When Al3P2As (P6_3mc, hexagonal) is calculated with DFT (r2SCAN), the atomic volume is 21 A^3/atom. When LiLaSTe (R-3m, rhombohedral) (+1.5% equibiaxial strain in (10-10)) is calculated with HSE12s, the atomic volume is 28 A^3/atom. We ran DFT-PBEsol on As4Te3 (R-3m, rhombohedral) and found that its atomic volume is 25 A^3/atom. We ran DFT-PBEsol on NiPd2RuGe2 (P-4m2, tetragonal) (+1.5% strain applied along the [001] axis) and found that its atomic volume is 14 A^3/atom. When InScN2 (R3m, rhombohedral) (-1% equibiaxial strain in (0001)) is calculated with PET-MAD-S 1.6+D3(BJ) (machine-learned potential), the atomic volume is 15 A^3/atom. We ran DFT (r2SCAN) on Ir7Ni (Fm-3m, cubic) and found that its atomic volume is 14 A^3/atom. We ran rev-vdW-DF2 on SnHgPb3Te5 (R3m, rhombohedral) and found that its atomic volume is 34 A^3/atom. We ran DFT (r2SCAN) on tungsten(IV) oxide (Fm-3m, cubic) and found that its atomic volume is 10 A^3/atom. Experimentally, WO2 (P21/c) has a volume of 11.09 Å³/atom (diffraction). We ran PET-OMat-S (machine-learned potential) on PdHfGe (P-6m2, hexagonal) and found that its atomic volume is 17 A^3/atom. When A15 elemental chromium is calculated with hybrid DFT (HSE06), the atomic volume is 11 A^3/atom. In experiments on Cr (Im-3m), the volume is 11.99 Å³/atom (diffraction). We ran DFT (LDA) on Ga3SbN3As (P3m1, trigonal) and found that its atomic volume is 14 A^3/atom. We ran SevenNet-l3i5 (machine-learned potential) on GaCo3Mg2 (R-3m, rhombohedral) (+2% equibiaxial strain in (0001)) and found that its atomic volume is 14 A^3/atom.